r2SCAN predicts that NbVCo (space group Amm2, #38) has a volume of 13.9 Å³/atom.
r2SCAN gives Ti4NiZn5 (space group P4/mmm, #123) a volume of 14.6 Å³/atom.
r2SCAN predicts that LiCuP3O9 (space group P2_12_12_1, #19) has a volume of 11.0 Å³/atom. Experimentally, LiCuP3O9 (P212121) has a volume of 10.97 Å³/atom (diffraction).
r2SCAN gives Ca3Zn(SeO3)4 (space group I41/a) a volume of 16.1 Å³/atom.
r2SCAN predicts that YHf3Ir2 (space group Pmc21) has a volume of 20.9 Å³/atom.
r2SCAN gives Ca2RhZrO6 (space group P2_1/c, #14) a volume of 12.1 Å³/atom.
r2SCAN gives LaPdCrO6 (space group P-31c, #163) a volume of 12.8 Å³/atom.
r2SCAN+U gives Sr3Co2TiO9 (space group C2) a volume of 11.6 Å³/atom.